Calculated properties

## LiAg6In (Fm-3m)
GGA-PBEsol results
volumetric mass density: 9.43 g/cm^3
Fermi-level density of states: 0.25 per eV per atom

## AgInGeS4 (I-4)
r²SCAN results
formation energy: -0.50 eV atom⁻¹

## LiHfF5 (I-4)
r2SCAN, of the electrons alone, at long wavelengths results
refractive index: 1.435
birefringence: 0.006

## NiSeO4 (Cmcm)
r2SCAN+rVV10 results
volumetric mass density: 4.91 g/cm^3
formation energy ΔEcp relative to the most competing phases: -53 meV atom⁻¹
cohesive energy: 4.10 eV atom⁻¹
lab value: density 4.808 g/cm³ (NiSO4 type, 298 K, X-ray density, X-ray powder diffraction)

## BaB2C5 (C2)
r²SCAN results
calculated energy gap: 0.32 eV

## Lu2S (P-3m1)
r²SCAN results
cell volume per atom: 23.5 Å³/atom

## Li4Pd7Ge6 (Im-3m)
r²SCAN results
magnetic moment per atom: 0.00 μB per atom

## Sr6GaGe (Pmm2)
r²SCAN results
formation energy: -0.22 eV atom⁻¹

## Rb2LiAlF6 (Pmm2)
r²SCAN results
calculated minimum vertical gap between the valence and conduction bands: 7.84 eV

## NaIrS2 (Fd-3m)
DD-r2SCANH with spin-orbit coupling results
calculated energy gap: 2.32 eV

## Pb2ZrTiO6 (I4mm)
r²SCAN results
magnetic moment per atom: 0.00 μB per atom

## LaBiOS2 (P21/m)
r2SCAN+rVV10 results
magnetic moment per atom: 0.00 μB per atom

## rhombohedral AgBiSe2 (R-3m)
r2SCAN, of the electrons alone, at long wavelengths results
refractive index: 4.321
birefringence: 0.489

## NaHgSb (P6_3mc)
PET-OMAD, Reuss's bound at 300 K, on a structure that the potential relaxed and DFT didn't results
KR (300 K, MLIP): 36.8 GPa

## SbSeBr (Pnma)
HSE results
calculated minimum vertical gap between the valence and conduction bands: 2.16 eV

## NaBiCl4 (P-1)
r²SCAN results
remark: without LO-TO splitting
highest-frequency Γ mode without LO–TO splitting: 265 cm⁻¹

## CsNaLi3Cl5 (Amm2)
r²SCAN results
cell volume per atom: 24.1 Å³/atom

## Ba2Ag2O (P-3m1)
r²SCAN results
formation energy: -1.00 eV atom⁻¹

## AcIrB (Cmce)
GGA-PBE results
formation energy: -0.57 eV atom⁻¹

## RbAlTe2 (I-4m2)
r2SCAN+rVV10 results
volumetric mass density: 4.47 g/cm^3
cohesive energy: 3.29 eV atom⁻¹

## WAl3 (I4/mmm)
r²SCAN results
cell volume per atom: 14.9 Å³/atom

## CaZrH6 (Pm-3)
r²SCAN results
cell volume per atom: 7.8 Å³/atom

## YI (R-3m)
r2SCAN+rVV10 results
lowest plasma energy ħω_p over all polarisations: 0.98 eV
α_sol (flat surface): 72 %
plasmonic quality factor −ε1/ε2 at 633 nm: 0.00
reflectance at 633 nm: 28 %
visible light transmittance of a film 10 nm thick: 47 %
633 nm reflectivity contrast between light polarizations: 5 points

## GdIrH2 (P6_3/mmc), element: H
a learned potential, harmonic, on a structure that the potential relaxed and DFT didn't results
minimum optical mode frequency at Γ from a machine-learning force field (MLFF, imaginary modes negative): 56 cm⁻¹
highest zone-centre mode wavenumber from an ML force field neglecting LO/TO splitting: 2012 cm⁻¹
minimum phonon frequency over cell-doubling q-points with a machine-learned interatomic potential (negative values denote imaginary frequencies): 31 cm⁻¹
MLIP minimum phonon frequency ω_min (negative if imaginary, otherwise 0): 0 cm⁻¹
upper limit of the phonon spectrum predicted by an ML potential: 2013 cm⁻¹
average phonon frequency from a machine-learning interatomic potential: 696 cm⁻¹

## Li4SrN2 (I4_1/amd), temperature: 600, bands: hse06, doping: 20
Boltzmann transport at a constant relaxation time (r2SCAN's bands fitted to HSE06's, with spin-orbit coupling) results
n-type Seebeck coefficient S (CRTA, n = 10²⁰ cm⁻³, T = 600 K): -87 uV/K
transport effective mass of electrons for n = 10²⁰ cm⁻³ at 600 K: 0.35 m0
Nv*K* for electrons (n = 10²⁰ cm⁻³, T = 600 K): 0.9
doping-optimized n-type power factor at 600 K for a 10 fs scattering time: 6.3 μW/(cm K²)
maximum n-type power factor along the best axis at 600 K (τ = 10 fs): 7.3 μW/(cm K²)
n-type PF_best/PF_worst at 600 K and the optimal doping for the best axis: 1.2

## Sc3HfSe5 (Cm)
r2SCAN+rVV10 results
formation energy: -1.77 eV atom⁻¹

## KBi2InO6 (R3)
r²SCAN results
formation energy: -1.40 eV atom⁻¹

## sophiite (Zn2(SeO3)Cl2)
r2SCAN+rVV10 results
cell volume per atom: 18.0 Å³/atom
lab value: volume 18.69 Å³/atom (diffraction)

## ScCoSn (Pnma)
r²SCAN results
magnetic moment per atom: 0.00 μB per atom

## BaPdS2 (Cmcm)
r2SCAN+rVV10 results
calculated Kane parameter Ep for the transition across the lowest direct bandgap: 0.00 eV
calculated optical absorption edge minus bandgap: 0.77 eV

## CsPbF3 (Pnma)
r²SCAN results
formation energy: -2.70 eV atom⁻¹

## NaScF4 (P4/nbm)
GGA-PBEsol results
formation energy: -3.54 eV atom⁻¹